r²SCAN run on monoclinic NaCuSiS3 (Cc, No. 9) finished: largest squared coupling factor of the longitudinal thickness mode = 1.8 %, highest longitudinal piezoelectric charge constant = 6.6 pC/N, largest e33 over all crystal orientations = 0.38 C m⁻², largest transverse piezoelectric stress coefficient e31,f of a film clamped in plane = 0.35 C m⁻², largest g33 over all crystal orientations = 83.3 mV m/N, maximum piezoelectric energy-harvesting FOM (e31,f)²/(ε_0ε_r) = 1.7 GPa
Boltzmann equation in PET-MAD, on a structure that the potential relaxed and DFT didn't, with Hg's mass set to 112.4 run on rhombohedral ordered Mg0.5Hg0.25Cd0.25S (R3m, No. 160), temperature: 300, mass of: Hg, mass: 112.4 finished: MLIP-BTE ⟨κl⟩ at 300 K with one element assigned a different mass = 3.97 W m⁻¹ K⁻¹, phonon thermal conductivity κph in the best heat-conducting direction at 300 K with the mass of one atomic species altered (Boltzmann transport, machine learning interatomic potential) = 5.29 W m⁻¹ K⁻¹, lattice thermal conductivity along the least conductive direction at 300 K (BTE, machine-learned potential, atomic mass of one element changed) = 1.32 W m⁻¹ K⁻¹, lattice thermal conductivity anisotropy ratio κ_max/κ_min at 300 K (BTE, machine-learned potential, one element's mass changed) = 4.02, average κL at 300 K without isotope scattering (MLIP, BTE, one element's mass altered) = 4.07 W m⁻¹ K⁻¹, phonon ⟨Γ/ω⟩ at 300 K (MLIP, BTE, modified mass for one element) = 3.02 %
r²SCAN run on cubic intermetallic NiCu3(2 1 1) surface (Pm-3m, No. 221), non-spin-polarized finished: work function = 4.66 eV
HSE06+D3 run on tetragonal AgAlGeTe4 (I-4, No. 82) finished: atomic volume = 29.4 Å³ per atom
r2SCAN+rVV10 run on orthorhombic ordered In0.5Ga0.5S (Pnma, No. 62) finished: modulus of rigidity = 23 GPa, Young's modulus = 56 GPa
r2SCAN+rVV10 run on tetragonal aluminum hafnium sulfide AlHf3S6(0 0 1) surface (I4_1/amd, No. 141) finished: work function = 4.17 eV
r²SCAN run on hexagonal radium technetium oxide RaTcO3 (P6_3/mmc, No. 194) finished: B0 = 113 GPa
vdW-DF3-opt2 run on rhombohedral titanium hydride TiH2 (R-3m, No. 166) finished: energy relative to competing phases = -62 meV atom⁻¹, DOS at the Fermi level = 0.49 per eV per atom
Boltzmann equation in PET-MAD, on a structure that the potential relaxed and DFT didn't run on tetragonal Li2VSiO5 (P4/nmm, No. 129), temperature: 300 finished: average κL at 300 K (MLIP, BTE) = 3.47 W m⁻¹ K⁻¹, κph at 300 K along the most thermally conductive direction, from the BTE using a machine learning potential (MLP) = 3.94 W m⁻¹ K⁻¹, smallest principal value of the MLIP-based BTE lattice thermal conductivity tensor at 300 K = 2.53 W m⁻¹ K⁻¹, max/min LTC anisotropy at 300 K (MLIP-BTE) = 1.56, average lattice thermal conductivity without isotope scattering at 300 K from the Boltzmann transport equation with a machine-learned interatomic potential = 3.49 W m⁻¹ K⁻¹, average phonon broadening relative to mode frequency at 300 K from the BTE with a machine-learning force field = 7.84 %
r2SCAN+rVV10 run on TlCuSe4 (P21/c) finished: ρ_calc = 6.54 g/cm3, energy relative to competing phases = 20 meV atom⁻¹, cohesive energy = 3.06 eV/atom
r2SCAN, harmonic run on rock-salt CaO (Fm-3m, No. 225) finished: highest lattice vibrational frequency from the r2SCAN meta-GGA = 566 cm⁻¹, lowest cell-doubling phonon frequency (r2SCAN, negative if imaginary) = 183 cm⁻¹, r2SCAN first phonon gap ω_top/ω_bottom (no gap = 1) = 1, harmonic ρc_v(298 K) from r2SCAN = 2.52 MJ/(m³·K)
MPB, on r2SCAN with the gap of HSE06 run on rhombohedral AlSi4C4N (R3m, No. 160) finished: shortest wavelength with anomalous dispersion in a waveguide = 505 nm
r²SCAN run on orthorhombic Sr2PbTi4SnO12 (Imm2, No. 44) finished: B0 = 75 GPa
Meep, on r2SCAN with the gap of HSE06 run on cubic Na16In4SiTe12 (I23, No. 197) finished: wire grid polarizer contrast ratio at 248 nm = 42.1 dB, transmission of the wire grid at 248 nm = 43 %
r2SCAN, from the optical spectrum run on tetragonal intermetallic ZnGa (I4_1md, No. 109) finished: Drude plasma energy ħω_p = 8.63 eV
Boltzmann equation in PET-MAD, on a structure that the potential relaxed and DFT didn't run on tetragonal zinc beryllium sulfide ZnBeS2 (P-4m2, No. 115), temperature: 300 finished: coherence (tunnelling) conductivity normalised to total κL at 300 K (BTE, MLIP force constants) = 0.20 %, relative contribution of four-phonon processes to the scattering of heat-carrying modes at 300 K, from the Boltzmann transport equation with a machine-learned potential = 6.7 %, cutoff MFP giving half of the total lattice thermal conductivity at 300 K by the BTE with a machine-learned force field = 146.8 nm, phonon thermal conductivity along a at 300 K from the BTE with MLIP force constants = 34.69 W m⁻¹ K⁻¹, MLIP-based phonon thermal conductivity in the b direction at 300 K from Boltzmann transport theory = 34.69 W m⁻¹ K⁻¹, c-axis lattice thermal conductivity at 300 K from the Boltzmann transport equation with a machine-learned potential = 21.93 W m⁻¹ K⁻¹
r2SCANh, of the electrons alone, at long wavelengths run on rock-salt ScN (Fm-3m, No. 225) finished: birefringence δ = 0.000, RI = 2.987 [measured: refractive index 2.46]
r²SCAN run on orthorhombic copper magnesium aluminum sulfide CuMg2AlS4 (Pmn2_1, No. 31) finished: theoretical band gap Eg = 2.68 eV
r²SCAN run on tetragonal nickel aluminum silicide Ni2AlSi3 (P-4m2, No. 115) finished: E_form = -0.48 eV/atom
r2SCAN+rVV10 run on monoclinic Bi2O2(TeO3) (C2, No. 5) (remark: without LO-TO splitting) finished: highest phonon wavenumber at q = 0 (without LO–TO splitting) = 765 cm⁻¹ [measured: Bi2O2(TeO3) (Aem2): highest zone-centre phonon 762 cm⁻¹ (nanostructure, 20 nm, Raman)]
r²SCAN run on orthorhombic rubidium barium oxide RbBa3O2 (Cmcm, No. 63) finished: atomic volume = 53.7 Å³ per atom
r2SCAN+rVV10 run on rhombohedral ordered Ba0.5Sr0.5TiO3(11-20) surface (R3m, No. 160) finished: surface energy γ = 1.41 J/m^2
r²SCAN run on CaNiGa3 (Pm-3m) finished: B0 = 74 GPa
Boltzmann equation in the hybrid HSE06 run on Cu2FeSiSe4 (I-42m) finished: wave-like tunneling fraction of κL at 300 K from the Boltzmann transport equation with HSE06 = 2.45 %, mean relative phonon linewidth at 300 K (BTE, HSE06) = 2.16 %
HSE run on Al9Sb5Te6 (Pmm2) finished: theoretical smallest valence-to-conduction band separation at the same k-point = 0.91 eV
r²SCAN run on trigonal strontium lanthanum titanium oxide Sr2LaTi3O9 (P-3c1, No. 165) finished: ρ_calc = 5.55 g/cm3, energy relative to competing phases = -3 meV atom⁻¹, cohesive energy = 6.65 eV/atom, DOS at the Fermi level = 0.26 per eV per atom
r²SCAN run on cubic scandium aluminum nitride Sc3AlN (Pm-3m, No. 221) finished: B0 = 116 GPa
r2SCAN+rVV10 run on Te3Se3 (R3), (40-41) surface finished: surface energy γ = 0.31 J/m^2
r²SCAN run on rhombohedral calcium iridium aluminum arsenide CaIrAl4As2 (R-3m, No. 166) finished: modulus of rigidity = 55 GPa, Young's modulus = 135 GPa
r²SCAN run on orthorhombic intermetallic Zr4Nb4Ni (Cmc2_1, No. 36) finished: ρ_calc = 7.53 g/cm3, energy relative to competing phases = 58 meV atom⁻¹, cohesive energy = 5.95 eV/atom, DOS at the Fermi level = 1.14 per eV per atom
DD-RSH-CAM with spin-orbit coupling run on tetragonal lead tin oxide PbSn2O6 (P4_2/mnm, No. 136) finished: theoretical band gap Eg = 2.69 eV
r2SCAN+rVV10 run on monoclinic Hf(TeO3)2 (P2_1/c, No. 14) finished: ρ_calc = 7.23 g/cm3, energy relative to competing phases = 33 meV atom⁻¹, cohesive energy = 5.22 eV/atom